- Ce2Br5 (P21/m): GGA-PBEsol volume 30.6 A^3/atom
- BaNiO3 (P63mc): r²SCAN (remark: doubtful) volume 13.2 A^3/atom; vs experimental value: volume = 13.20 Å³/atom (diffraction)
- Hg5SeTe4 (I-4): GGA-PBEsol volume 33.5 A^3/atom
- monoclinic Cd3Zn2Te5 (#8): HISS volume 32.1 A^3/atom
- rhombohedral RuNi2Cu2 (#166): r²SCAN volume 11.6 A^3/atom
- tetragonal Zr3Se2 (#139): PET-MAD-S 1.6 (machine-learned potential) volume 22.1 A^3/atom
- Y2PdAuAl4 (Pm): GGA-PBEsol volume 18.7 A^3/atom
- monoclinic Sn2GeSiO8 (#10): r²SCAN volume 10.3 A^3/atom
- hexagonal TiHf5Zr3 (#189): r²SCAN volume 21.8 A^3/atom
- monoclinic BeZn3SeTe3 (#8): HSE volume 25.8 A^3/atom
- orthorhombic La3Ag3Ga6AlIn2 (#22): GGA-PBEsol volume 20.7 A^3/atom
- hexagonal Sr2Pd6CuAg3 (#187): BEEF-vdW volume 20.4 A^3/atom
- IrPtSn4 (P4/mmm): r²SCAN+rVV10 volume 21.7 A^3/atom
- tetragonal Sc5Ru4Rh (#123): PET-OMat-S (machine-learned potential) volume 16.6 A^3/atom
- orthorhombic Cu2Pd4AuSn (#38): PET-MAD-S 1.6 (machine-learned potential) volume 15.1 A^3/atom
- orthorhombic Rb2CdSn (#63): r²SCAN volume 42.0 A^3/atom
- Ag2In3 (P4/mbm): GGA-PBEsol volume 21.9 A^3/atom
- Ca2LaInS4 (P2/m): WC volume 24.7 A^3/atom
- hexagonal FePb (#191): PET-OMat-S (machine-learned potential) volume 20.2 A^3/atom
- Gd2S3-type scandium(III) oxide: r²SCAN volume 10.3 A^3/atom; vs experimental value: Sc2O3 (Ia-3): volume = 11.80 Å³/atom (diffraction)
- hexagonal Ta5Ti (#187): PET-OMat-S (machine-learned potential) volume 18.4 A^3/atom
- tetragonal Zr2NbSi2 (#127): GGA-PBEsol volume 17.3 A^3/atom
- orthorhombic Cr5Mn (#65): PET-OMat-S (machine-learned potential) volume 11.5 A^3/atom
- RbCdInI6 (P312): r²SCAN volume 46.0 A^3/atom
- monoclinic K4ThO4 (#12): r²SCAN volume 20.9 A^3/atom
- cubic Nb6CoRh (#200): WC volume 16.3 A^3/atom
- tetragonal Ti8NiIrCo2 (#139): PET-OMat-S (machine-learned potential) volume 14.7 A^3/atom
- PbSn2S3 (P-3m1): PET-MAD-S 1.6 (machine-learned potential) volume 25.5 A^3/atom
- cubic MnRu2As (#225): r²SCAN volume 13.5 A^3/atom
- monoclinic PdNiSi2 (#11): DFT-LDA volume 13.0 A^3/atom
- hexagonal WTe2 (tungsten telluride) (#187): rVV10 volume 27.4 A^3/atom
- hexagonal Ca5Ir3O12 (#189): SevenNet-l3i5 (machine-learned potential) volume 12.6 A^3/atom